NdTiGe (P4/nmm): calculated and measured properties

### Volume
| source | value | notes |
|---|---|---|
| experiment | 22.06 Å³/atom | diffraction |
| PBEsol | 21.41 Å³/atom | calculated |
| PBE | 22.66 Å³/atom | calculated |
| r2SCAN | 22.69 Å³/atom | calculated |
| PET-OMat-S (machine-learned potential) | 22.69 Å³/atom | calculated |

### Lattice constant a
| source | value | notes |
|---|---|---|
| experiment | 4.11 Å | diffraction |
| experiment | 4.114 Å | powder X-ray diffraction |
| PBEsol | 4.058 Å | calculated |

### Lattice constant c
| source | value | notes |
|---|---|---|
| experiment | 7.836 Å | diffraction |
| experiment | 7.857 Å | powder X-ray diffraction |
| PBEsol | 7.801 Å | calculated |